Simulation summary

| formula | symmetry | system | expt. | method | remark | result |
|---|---|---|---|---|---|---|
| Ga4AlAs4Sb | R3m | (11-20) surface, 6.1 Å film | - | DFT-HSE06 | - | electron affinity 4.62 eV |
| Ta2W2Ir | I4/mmm, no. 139 | - | - | r2SCAN+rVV10+SOC | - | average DOS within approximately ±0.4 eV of the Fermi level 0.698 states/eV per atom |
| Co2PdAu6 | C2/m, no. 12 | - | - | MACE-MPA-0 (machine-learned potential) | - | bulk elastic modulus 141 GPa |
| CoIn2Cu2 | Fmmm, no. 69 | - | - | TM | - | magnetic moment per atom 0.30 μB per atom |
| Cu2STe | P4mm | sheet, 1 layer | - | PET-OMat-S (machine-learned potential) | doubtful: it includes the strain energy of another functional's geometry | formation energy -0.03 eV per atom |
| CsGeTaS5 (010) surface | P-1, no. 2 | 13.2 Å slab | - | DFT-r2SCAN | - | surface energy 0.24 J/m^2 |
| cubic antiperovskite Sr3SnO | - | selenium-for-tin substitution (SeSn), 1 of 8 replaced | - | DFT-PBEsol | doubtful | energy of substitution -0.24 eV |
| Sn3Ge4SeTe6 | Cm, no. 8 | neutral missing germanium atom (VGe) (site 1 of 4), relative to the pure elements, supercell of 42 atoms | - | DFT-r2SCAN | doubtful | ΔEf 0.09 eV |
| stannite-type Cu2CdSnTe4 | - | nickel-for-copper substitution (NiCu), 1 of 8 replaced | - | PBEsol+DMFT | - | maximum dynamically screened moment of a d shell in the paramagnetic state 0.848 μ_B; largest equal-time local magnetic moment of any d shell 1.040 μ_B |
| YVO4 | I41/amd | Ni substituting for V, 1 in 8 | undoped YVO4 (zircon, I41/amd): band gap 3.8 eV (single crystal, optical absorption and reflectance) | DFT-HSE06 | doubtful: the run may have ended in a false, metastable or unconverged electronic or spin state | calculated largest spacing between adjacent energy levels near the Fermi level 1.900 eV; calculated E_LUMO − E_HOMO 1.900 eV; net spin magnetization integrated over the cell 1 μ_B; largest local magnetic moment (spin contribution) 0.652 μ_B |
| Ag2RhAu | Cmmm, no. 65 | - | - | DFT-r2SCAN | - | bulk elastic modulus 141 GPa |
| ScTaCr4 | F-43m, no. 216 | neutral missing chromium atom (VCr), relative to the pure elements, supercell of 24 atoms | - | DFT-r2SCAN | - | ΔEf 3.50 eV |
| Cu8Sn | I4/mmm, no. 139 | - | - | PET-OMAD-S (machine-learned potential) | - | V/N 12.4 A^3/atom |
| NaLi4NBr2 | R-3m, no. 166 | - | - | DFT-HSE06 | - | effective mass of electrons 0.34 m_0 |
| Ti3Ta2Ru4Co | P4mm, no. 99 | neutral antisite titanium on the tantalum sublattice (TiTa) (site 1 of 2), relative to the pure elements, supercell of 40 atoms | - | DFT-HSE06 | doubtful: it includes the strain energy of another functional's geometry | ΔEf -1.26 eV |
| Sr2Zr3O8 | C2/m, no. 12 | hafnium-for-zirconium substitution (HfZr) (site 2 of 2), 1 of 6 replaced | - | DFT-r2SCAN | - | lattice constant a 11.86 angstrom; b 6.564 angstrom; unit-cell parameter c 5.491 angstrom; average bond length at the dopant site (6 nearest neighbors) 2.106 angstrom; ΔV_atom/V_atom -0.242 % |
| LaAlS3 | R-3c, no. 167 | - | - | WC | doubtful: the cell is unstable against strain in DFT | Hill shear modulus 25.99 GPa; Young's modulus E in the Hill approximation 70.96 GPa; single-crystal elastic constant C11 139.2 GPa; single-crystal elastic constant C12 81.10 GPa; single-crystal elastic constant C13 57.29 GPa; single-crystal elastic constant C33 125.0 GPa |
| BaFe2H6 | - | (10-11) film, about 9 Å thick (on the ordered crystal's own axes), with F for the outermost H | - | PBEsol+DMFT | - | maximum dynamically screened moment of a d shell in the paramagnetic state 3.125 μ_B; largest equal-time local magnetic moment of any d shell 3.250 μ_B |
| Li2Pb2S3 | C2/m, no. 12 | - | - | DFT-r2SCAN | - | bulk elastic modulus 29 GPa |
| SrPd2Sb (100) surface | Pnma, no. 62 | 7.8 Å slab | - | HISS+SOC | - | E_vac − EF 4.17 eV |
| Na2TlBiI6 | R3, no. 146 | neutral hydrogen in an interstitial position (H_i), relative to the pure elements, supercell of 30 atoms | - | r2SCAN+D3(BJ) | doubtful: it includes the strain energy of another functional's geometry | ΔEf 1.65 eV |
| Zr2Ti3Ge4 (010) surface | P21/c, no. 14 | 13.8 Å slab | - | DFT-r2SCAN | - | nearest-neighbor distance averaged over all atoms 2.606 angstrom; extent of the slab's atomic coordinates along the surface normal 12.55 angstrom; shortest interatomic distance d_min 2.529 angstrom |
| CoTeMoO6 | P21212 | sheet, 2 layers | - | HISS | not the ground state | magnetic moment per atom 0.33 μB per atom |
| Ag2GeS3 | Cmc21, no. 36 | bromine-for-sulfur substitution (BrS) (next to 1 Ge), 1 of 24 replaced | - | rMS-RPBEl | doubtful: it includes the strain energy of another functional's geometry | energy of substitution 0.47 eV |